First-principles data

BaFe2HfO6 (R3), -1.2% biaxial strain in the (0001) plane by PBEsol -> calculated energy gap 0.76 eV
Hf4SO7 (P1) by HSE06@PBE -> calculated energy gap 4.78 eV
WZ aluminum arsenide, keeping the GaAs lattice by PBEsol -> calculated energy gap 1.66 eV; vs experimental value: unstrained AlAs (zincblende, F-43m): band gap 2.15 eV (300 K, indirect)
ordered In₀.₅Al₀.₅N (Cm) by r2SCAN0 -> calculated energy gap 3.31 eV; vs experimental value: In0.5Al0.5N (alloy, wurtzite, P63mc): optical gap 2.56 eV (film, sputtered on sapphire, degenerate n-type 10^20-10^21 cm-3, Burstein-Moss shifted)
wurtzite AlSb (P63mc) by GW (G₀W₀@PBE) -> calculated energy gap 1.66 eV; vs experimental value: AlSb (phase not stated): band gap 1.6 eV (indirect, conduction minimum at X)
trigonal selenium, under uniaxial strain of -1% in the [0001] direction by r2SCAN+rVV10 (remark: doubtful: it relaxed to a cell whose proportions differ from the given one's by over 8%) -> calculated energy gap 1.16 eV; vs experimental value: unstrained Se (P3121): band gap 1.89 eV (300 K)
AgLuRb₂I₆ (Fm3̄m) by PBE0@PBE -> calculated energy gap 3.95 eV
Sn₂HfGeO₈ (Pmmm), (100) plane strained biaxially by -0.8% by PBEsol -> calculated energy gap 1.28 eV
MoTi₃Si₂C₆ (C2), (001) plane strained biaxially by +2% by LDA -> calculated energy gap 0.00 eV
Cd₇MgSe₃Te₅ (Cm), under uniaxial strain of +1% in the [010] direction by PBE -> calculated energy gap 0.62 eV
Hf₃Si₄N₇ (Immm) by PBE -> calculated energy gap 0.00 eV
ordered Sc₀.₅Ga₀.₅N (P4/mmm), (001) plane strained biaxially by +4.5% by PBE -> calculated energy gap 0.00 eV
H2CdGeO4 (Pm) by HSE06@PBE -> calculated energy gap 3.05 eV
ordered Sn₀.₀₆₂₅Si₀.₄₃₇₅Ge₀.₅ (P4̄m2), at 6 GPa by GFN1-xTB (tight binding) (remark: doubtful: the gap is so narrow that the bands may be crossed or inverted) -> calculated energy gap 0.11 eV
magnesium germanium nitride (P3m1), (0001) plane strained biaxially by +0.5% by HSE06 -> calculated energy gap 1.39 eV; vs experimental value: MgGeN2 (Pna21): band gap 4.28 eV (film, optical transmittance)
CuAu-I ordered InGaAs2 (P-4m2) by PBE0 -> calculated energy gap 1.54 eV; vs experimental value: Ga0.5In0.5As (alloy, F-43m): band gap 0.72 eV (polycrystal, 300 K, direct, n = 5e16 to 2.5e18 cm-3, photoconductivity)
Zr₂PbBaO₆ (Amm2) by HSE06@PBE -> calculated energy gap 5.16 eV
8H-zinc sulfide, (0001) plane strained biaxially by +2% by HSE06@PBE -> calculated energy gap 3.17 eV; vs experimental value: unstrained ZnS (8H, P63mc): band gap 3.83 eV
AlGa₂InP₄ (Pm), under uniaxial strain of -2% in the [001] direction by PBE -> calculated energy gap 1.23 eV
ordered In₀.₅Ga₀.₅N (P3m1) by GW (G₀W₀@PBE) -> calculated energy gap 0.76 eV; vs experimental value: In0.5Ga0.5N (alloy, wurtzite, P63mc): band gap 1.75 eV (film, 295 K, optical absorption)
cuprous oxide (Pn3̄m) by GW (G₀W₀@PBE) -> calculated energy gap 1.09 eV; vs experimental value: band gap 2.17 eV (cuprite)
Ga₂BP₃ (P3m1) by HSE06 -> calculated energy gap 1.61 eV
lead diselenite (P2₁/c), -1.5% strain along [010], no Poisson relaxation by PBEsol -> calculated energy gap 2.93 eV
AlIn₂GaO₆ (R3) by PBE -> calculated energy gap 2.16 eV
Sn₂AsBr (Amm2), at 1.5 GPa by optB86b-vdW -> calculated energy gap 0.00 eV
NbBiLi₂O₆ (R3̄) by PBE0@PBE -> calculated energy gap 3.54 eV
TaWGeSi₃ (P4mm) by SCAN -> calculated energy gap 0.00 eV
In2BPSb2 (P3m1) by HSEsol -> calculated energy gap 0.00 eV
zirconium silicate (Cmmm) by GW (G₀W₀@PBE) -> calculated energy gap 3.18 eV; vs experimental value: ZrSiO4 (I41/amd): band gap 7.1 eV (estimate from synchrotron-excited luminescence spectra)
CuAu-ordered In₀.₅Ga₀.₅P by PBE0 -> calculated energy gap 2.69 eV; vs experimental value: In0.5Ga0.5P (alloy, F-43m): band gap 1.9 eV (295 K)
Zr₄Hf₃Ge (Pmm2) by PBE -> calculated energy gap 0.00 eV
TiGeSi (F222), -1% uniaxial strain along [001] by PBE -> calculated energy gap 0.00 eV